Computed values

Calculations on trigonal In2Mg2Se3Te2 in #164 with PBEsol+D3 yield a theoretical direct band gap of 1.127 eV. With r2SCAN, we obtain for Rb2SnBrI3 in Immm (remark: doubtful: two programs disagree under PBEsol) a mean clamped-ion dielectric constant of 4.964 and a static refractive index n(0) averaged over directions of 2.228. Calculations on tetragonal IrSr2H5 in #107 with PBEsol yield a lowest Γ-point phonon frequency excluding acoustic modes (imaginary reported as negative) of 113.3 1/cm. Calculations on hexagonal Al3In2ZnY3 in #189 with r2SCAN yield a theoretical electronic band gap of 0.00 eV. With r²SCAN+D3(BJ), we obtain for trigonal WTaSe3Te in #156 a length of lattice vector a of 3.427 Å, a cell length c of 13.29 Å, a mass per unit volume of 8.961 g/cc, a mean nearest-neighbour (NN) spacing of 2.594 Å, a shortest center-to-vertex distance in the Ta coordination polyhedron of 2.563 Å and a maximum first-shell bond length around tantalum of 2.766 Å. With PBEsol, we obtain for Sc2GeSnO6 in R3 a B0 of 155 GPa. With PBEsol, we obtain for tetragonal SnCd3S4 in #121 a volume of 26.6 Å3/atom. Calculations on orthorhombic AuCs2Sb in #63 with LAK yield a volume of 44.9 Å3/atom. With MACE-MPA-0 (machine-learned potential), we obtain for tetragonal Sc2N in #141 (remark: without LO-TO splitting) a highest phonon wavenumber at q = 0 (without LO–TO splitting) of 443 1/cm. In experiments on In2Au (Fm-3m), the volume is 22.91 Å³/atom (diffraction). Calculations on blue gold (In2Au) with PET-OMAD-S (machine-learned potential) yield a volume of 23.3 Å3/atom. Calculations on tetragonal AgPtTi in #129 with MACE-MPA-0 (machine-learned potential) yield a second-order elastic constant C44 of 70.56 GPa and a Poisson's ratio from the Hill-averaged bulk and shear moduli of 0.344. Calculations on rhombohedral CdPbSTe in #160 with LDA yield a theoretical electronic band gap of 0.49 eV.